We ran GW (G₀W₀@HSE06) on WMoP2Br2 (P3m1) and found that its calculated energy gap is 0.51 eV.
When tetragonal Pd$_{2}$NiPtSi$_{2}$ (P$\bar{4}$m2) (1 + 1 superlattice) is calculated with hybrid DFT (HSE06), the calculated energy gap is 0.00 eV.
When AlN is calculated with DD-RSH-CAM, the calculated energy gap is 6.41 eV. In the lab, AlN (P63mc) shows a band gap of 6.2 eV (2H, direct).
We ran OFR2 on zircon-type ScPO$_{4}$ (I4$_{1}$/amd) and found that its calculated energy gap is 4.72 eV. As measured, it has an optical gap of 7.0 eV (single crystal, excitonic).
When MnNi2Pd2Cu3 (P4mm) (1 + 1 superlattice) is calculated with PBEsol+DMFT, the calculated energy gap is 0.00 eV.
When rhombohedral Hf$_{3}$N (R$\bar{3}$c) is calculated with WC, the calculated energy gap is 0.00 eV.
When monoclinic HfLi$_{2}$Au$_{2}$Hg (Cm) is calculated with hybrid DFT (HSE06), the calculated energy gap is 0.00 eV.
We ran PBEsol+DMFT on hexagonal V$_{2}$GaC (P6$_{3}$/mmc) and found that its calculated energy gap is 0.00 eV.
When Li2MnBr4 (Cmmm) is calculated with HISS, the calculated energy gap is 5.16 eV.
When monoclinic Hg$_{2}$Mg$_{4}$S$_{2}$Te$_{3}$Se (Cm) is calculated with hybrid DFT (HSE06), the calculated energy gap is 1.09 eV.
We ran hybrid DFT (HSE06) on tetragonal CaPd$_{2}$GeSi (I4mm) and found that its calculated energy gap is 0.00 eV.
When In2Ga2P2AsSb (C2) (1 + 1 superlattice) is calculated with rSCAN, the calculated energy gap is 0.58 eV.
We ran DFT (r2SCAN) on tetragonal MgP$_{2}$ (I4$_{1}$22) and found that its calculated energy gap is 1.60 eV.
We ran DFT (PBEsol) on tetragonal NbRu$_{2}$Ti (P4/mmm) and found that its calculated energy gap is 0.00 eV.
When Ta4FeCo (I422) is calculated with hybrid DFT (HSE06), the calculated energy gap is 0.00 eV.
We ran DFT (PBEsol) on trigonal IrPtAl$_{2}$ (P$\bar{3}$m1) (3 + 3 superlattice) and found that its calculated energy gap is 0.00 eV.
We ran DFT (PBEsol) on PtRhCo8 (P21/m) (2 + 2 superlattice) and found that its calculated energy gap is 0.00 eV.
We ran hybrid DFT (HSE06) on monoclinic Ba$_{3}$PtPd$_{4}$Au$_{4}$ (P2) (2 + 2 superlattice) and found that its calculated energy gap is 0.00 eV.
When cubic perovskite BaNbO$_{3}$ is calculated with BEEF-vdW, the calculated energy gap is 0.00 eV.
We ran hybrid DFT (HSE06) on K2TaNbO6 (R3m) (1 + 1 superlattice) (remark: doubtful: two programs disagree under PBEsol) and found that its calculated energy gap is 3.58 eV. Measurements on KTa0.5Nb0.5O3 (alloy) find a band gap of 3.6 eV.
We ran HSE12 on hexagonal Ag$_{2}$CuNiIn$_{4}$ (P$\bar{6}$m2) (2 + 2 superlattice) and found that its calculated energy gap is 0.00 eV.
We ran v2-sregTM on tetragonal LaPt$_{2}$Ga$_{2}$ (P4/nmm) and found that its calculated energy gap is 0.00 eV.
We ran rev-vdW-DF2 on HfZrTi2Te8 (P2/m) (2 + 2 superlattice) and found that its calculated energy gap is 0.00 eV.
When trigonal SrCaAg$_{2}$AsP (P3m1) (1 + 1 superlattice) is calculated with TASK, the calculated energy gap is 0.90 eV.